formula & expt. & method & volume per atom [Å³/atom] \\
\hline
tetrataenite (FeNi) & volume = 11.49 Å³/atom (diffraction) & SevenNet-0 (machine-learned potential) & 11.3 \\